Simulation summary

Ge3Si2C (P3m1, No. 156), biaxial ε_∥ = -2%, (10-10) plane
functional: PET-OMAD-S (machine-learned potential)
energy relative to the unstrained structure: 9.186 meV/atom
average in-plane normal stress (+ tensile, − compressive): -4.147 GPa

ordered CdSe0.5Te0.5 (P-4m2, No. 115)
functional: bond-order (force field)
V/N: 31 Å³ per atom

Pb3YTe4 (Cmmm, No. 65)
functional: PBEsol
heat of formation: -0.6 eV/atom

Pt4S (P-421c), at 5 GPa
functional: HSE06
density of states N(E) averaged over approximately E_F ± 0.2 eV: 0.249 states/eV per atom

C14H24Si2 (C2/m)
functional: r²SCAN
remark: doubtful
CBM effective mass: 2.49 mₑ

V2CO (P63/mmc, No. 194), applied [0001]–[1-100] shear of +2.4%
functional: MS-B86bl
calculated energy band gap: 0.0 eV

RbMgCrCl6 (P312, No. 149), ferromagnetic (10-11) planes stacked antiferromagnetically
functional: HSE06
max. atomic spin moment m_s: 2.959 Bohr magnetons

Rb2AgAsF6 (Fm-3m), on the lattice of Rb2AgRuF6
functional: r²SCAN
average nearest-neighbor distance: 2.273 angstrom
mean distance between the arsenic site and the 6 closest atoms: 2.030 angstrom

RbMgAs (P4/nmm, No. 129), lattice parameters set to RbMgSb values
functional: TASK
calculated energy band gap: 2.7 eV

SrMg2Pt (Cmcm, No. 63)
functional: PBEsol
density of states N(E) averaged over approximately E_F ± 0.2 eV: 0.541 states/eV per atom
arithmetic mean of the Voigt and Reuss shear moduli: 24.05 GPa
Hill Young's modulus E_H: 61.20 GPa
polycrystalline Poisson's ratio ν (Hill average): 0.272
polycrystalline longitudinal sound velocity: 3.675 km s⁻¹
transverse elastic wave velocity in the polycrystal: 2.056 km s⁻¹

Co2PtCu (Pmmm, No. 47)
functional: PBEsol
V/N: 12 Å³ per atom

Cd2AuGaSe4 (I-42m, No. 121), lattice parameters set to Mg2AuGaSe4 values
functional: HSE06
calculated energy band gap: 0.9 eV

TaW2AlC2 (P63/mmc, No. 194)
functional: r²SCAN
V/N: 13 Å³ per atom

NbRu7 (Fm-3m, No. 225)
functional: rSCAN
remark: doubtful
density of states N(E) averaged over approximately E_F ± 0.2 eV: 0.927 states/eV per atom

Ca3Au2Zn2Sb4 (P-3m1, No. 164), biaxial ε_∥ = +1.2%, (0001) plane
functional: r²SCAN
density of states N(E) averaged over approximately E_F ± 0.4 eV: 0.094 states/eV per atom
energy relative to the unstrained structure: 3.373 meV/atom
average in-plane normal stress (+ tensile, − compressive): 1.750 GPa

Cd3Be2STe4 (Cm, No. 8)
functional: PBEsol
Debye temperature derived from elastic moduli: 219.1 K

Pd2In3 (P-3m1)
functional: HSEsol
calculated energy band gap: 0.0 eV

Nb2MoSiGe5 (C2)
functional: r²SCAN
V/N: 16 Å³ per atom

In8Bi2AsP3 (Pm)
functional: r2SCAN+rVV10
density of states N(E) averaged over approximately E_F ± 0.4 eV: 0.334 states/eV per atom

Ti3CrGe4 (R-3m)
functional: LDA
remark: doubtful: it includes the strain energy of another functional's geometry
heat of formation: -0.3 eV/atom

Sn2GePb (P-6m2, No. 187), biaxial ε_∥ = +0.8%, (10-10) plane
functional: HSE06
density of states N(E) averaged over approximately E_F ± 0.2 eV: 0.087 states/eV per atom

C15H10O2 (P-1, No. 2), pressurized to 3 GPa
functional: rVV10
V/N: 8 Å³ per atom
experiment: C15H10O2 (P-1) at ambient pressure: volume 9.78 Å³/atom (296 K, diffraction)

Pd2MnGa (Fm-3m, No. 225), pressurized to 20 GPa
functional: WC
mean magnitude of the group velocity on the Fermi surface: 6.689 10⁵ m/s
max. atomic spin moment m_s: 3.959 Bohr magnetons

Cr3Si-type Mo3Al, ε_[111] = +1%, uniaxial
functional: r²SCAN
density of states N(E) averaged over approximately E_F ± 0.2 eV: 0.448 states/eV per atom
energy relative to the unstrained structure: 1.281 meV/atom
stress along the uniaxial loading direction (positive for tension): 2.832 GPa

Fe6Cu3PdNi2 (P4/mmm, No. 123)
functional: PBEsol+DMFT
maximum long-time d-shell magnetic moment in the paramagnetic phase: 2.338 Bohr magnetons
maximum short-time (τ = 0) d-shell moment: 2.627 Bohr magnetons

K2Sb2TeSe3 (P1, No. 1), lattice parameters set to Rb2Sb2TeSe3 values
functional: r²SCAN
remark: doubtful
orientationally averaged effective hole mass (harmonic average): 2.584 mₑ

InSeBr (P3m1)
functional: LDA
calculated energy band gap: 1.5 eV

famatinite-type Cu3AsSe4, biaxial ε_∥ = +1%, (110) plane
functional: r²SCAN
density of states N(E) averaged over approximately E_F ± 0.2 eV: 0.276 states/eV per atom
energy relative to the unstrained structure: 1.406 meV/atom
average in-plane normal stress (+ tensile, − compressive): 1.104 GPa

Rh2NiAg3 (C2/m, No. 12)
functional: r2SCAN+rVV10
density of states N(E) averaged over approximately E_F ± 0.2 eV: 0.913 states/eV per atom
spin polarization near E_F: -53.48 %
max. atomic spin moment m_s: 0.911 Bohr magnetons

wurtsalt ZnZrN2
functional: r²SCAN
calculated lowest direct band-gap energy E_dir: 3.103 eV

Ca3FeNb2O9 (P-3m1, No. 164), pressurized to 6 GPa
functional: PBEsol
volume strain ε_V: -3.245 %

Zn2GeVP4 (I-4)
functional: SevenNet-0 (machine-learned potential)
heat of formation: -0.2 eV/atom